Computed values

DFT (PBEsol) run on ScAlN2 (P3m1) finished: volume = 12.3 Å^3/atom
HSE06 hybrid DFT run on Cd5S2Se2Te (R3m) finished: D(E) averaged from about 0.2 eV below to about 0.2 eV above E_F = 0.089 states/eV per atom
r2SCAN meta-GGA run on MgCu2SnSe4 (I-4), +3% shear, axes [110] and [001] finished: strain energy = 2.161 meV atom⁻¹, shear stress = 0.960 GPa
rVV10 run on MgAuPd2 (P4/mmm) finished: volume = 16.7 Å^3/atom
PET-MAD-S 1.6 (machine-learned potential) run on cubic Mg2Si, under 6 GPa (remark: without LO-TO splitting) finished: highest Γ-point phonon frequency = 332 1/cm; vs experimental value: Mg2Si (Fm-3m) at ambient pressure: highest zone-centre phonon 266.9 cm⁻¹ (300 K, infrared-active TO mode)
r2SCAN meta-GGA run on Cs4BeBi2 (R-3m) finished: conduction-band effective mass = 0.27 m_0
HSE06 hybrid DFT run on Ca2AgSi (Fm-3m) finished: E_form = -0.33 eV atom⁻¹
DFT (PBEsol) run on ordered In0.8Al0.2N (I-4m2) finished: softest optical mode frequency at q = 0 (negative if unstable) = 81.88 1/cm
MACE-MPA-0 (machine-learned potential) run on Sc2BiGaO (P4/mmm) finished: highest Γ-point phonon frequency of the simulation cell = 383.2 1/cm
DFT (PBEsol) run on HfGeO4 (I41/amd) finished: mean high-frequency relative permittivity = 4.308, isotropic average of the lattice thermal conductivity tensor at 300 K = 12.98 W m⁻¹ K⁻¹, phonon thermal conductivity κ_ph in the plane normal to c at 300 K = 12.36 W m⁻¹ K⁻¹, κ_ph ∥ c at 300 K = 14.21 W m⁻¹ K⁻¹, mean phonon thermal conductivity κ_ph at 300 K, excluding phonon-isotope scattering = 13.07 W m⁻¹ K⁻¹, long-wavelength refractive index n_∞ averaged over polarisation directions = 2.076
DFT (PBEsol) run on HfFeGa5 (P4/mmm) finished: volume = 15.5 Å^3/atom
r²SCAN+rVV10 run on CdSnGeO2Br2 (Cm) (remark: doubtful: the cell and its end members may not have kept one structure) finished: mixing enthalpy with respect to C2/m CdSn2O2Br2 and C2/m CdGe2O2Br2 = 2.570 meV atom⁻¹
DFT (PBEsol) run on KNaLiSb (R3m), constrained to the KNaLiAs lattice finished: avg. NN distance r_NN = 2.967 Å, average nearest-neighbor distance at the 6-coordinate Sb site = 2.859 Å
AM05 run on La2C2N4IBr (Pm) finished: volume = 17.5 Å^3/atom
DFT-LDA run on AlGa2PAs2 (I-4m2) finished: incompressibility = 79 GPa
DFT (PBEsol) run on Cu2In2STe3 (C2) finished: E_form = -0.28 eV atom⁻¹
MACE-MPA-0 (machine-learned potential) run on TiMoVCrC2 (P4mm) finished: E_form = -0.37 eV atom⁻¹
HSEsol+SOC run on CdPbGeO4 (Pmc21), (100) in-plane biaxial strain of -0.8% (remark: doubtful) finished: calculated band gap = 0.41 eV
DFT (PBEsol) run on Y2O2Te (I4/mmm), +1.6% biaxial strain in the (110) plane, other dimensions held finished: strain energy = 5.498 meV atom⁻¹, mean in-plane stress σ_∥ (positive = tensile) = 3.015 GPa
OFR2 run on YPt2Ge2 (I4/mmm) finished: D(E) averaged from about 0.2 eV below to about 0.2 eV above E_F = 0.515 states/eV per atom
RPA@r²SCAN run on ScAlB2N4 (Pm) finished: E_form = -1.06 eV atom⁻¹
r2SCAN meta-GGA run on Rb2Cu2SSe (Amm2) finished: total (electronic + ionic) dielectric constant = 7.1
rVV10 run on Hf3S3Se2Te (P3m1) finished: softest optical mode frequency at q = 0 (negative if unstable) = 18.01 1/cm
MACE-MPA-0+D3(BJ) (machine-learned potential) run on Sr2AlNbO6 (I4/m), +1.2% uniaxial deformation along [110] finished: volume = 12.0 Å^3/atom